formula; symmetry; system; theory; remark; mean atomic volume [Å³ per atom]; lab value
C18H12N2Se2; P-1; -; r2SCAN+D3(BJ); doubtful: it relaxed to a cell whose proportions differ from the given one's by over 8%; 10.7; -
Fe2Pt5Ni3; C2/m; -2% uniaxial strain along [010]; MACE-MPA-0 (machine-learned potential); -; 13.7; -
Cs3NbO8; I-42m; -; GGA-PBEsol; -; 18.5; -
vanadium molybdenum germanide V2MoGe2; P4/mbm; -; HSE06; -; 14.1; -
intermetallic NbV4Rh; F-43m; -; r²SCAN; -; 14.2; -
zirconium vanadium molybdenum nitride ZrVMo2N4; P3m1; -; PET-MAD-S 1.6 (machine-learned potential); -; 10.2; -
intermetallic Ta2Co; I4/mcm; ε_[110] = +1.5%, uniaxial; r²SCAN; -; 15.4; unstrained Ta2Co (I4/mcm): volume = 15.49 Å³/atom (diffraction)
magnesium aluminum selenide MgAl2Se4; I-4; -; MACE-MPA-0 (machine-learned potential); -; 26.1; -
Ga2B3NP4; R3m; -; r²SCAN; -; 13.8; -
Mn6Al2O; P-3m1; -; r²SCAN; -; 13.6; -
rhombohedral P; -; -; r2SCAN+rVV10; -; 15.8; P (Cmce): volume = 19.03 Å³/atom (293 K, diffraction)
chromium aluminum boride Cr3Al2B2; Cmmm; -; PET-OMat-S (machine-learned potential); not the ground state; 10.7; -
scandium bismuth antimonide ScBi2Sb; Cmc21; -; MACE-MPA-0 (machine-learned potential); doubtful: it relaxed to a cell whose proportions differ from the given one's by over 8%; 27.7; -
zinc lead oxide ZnPbO3; R32; -; SevenNet-l3i5 (machine-learned potential); -; 13.0; -
calcium gold antimonide CaAu4Sb2; R-3m; -; SOGGA; -; 21.0; -
copper tantalum selenide Cu3TaSe4; I-42m; -; PET-OMat-S (machine-learned potential); -; 22.3; -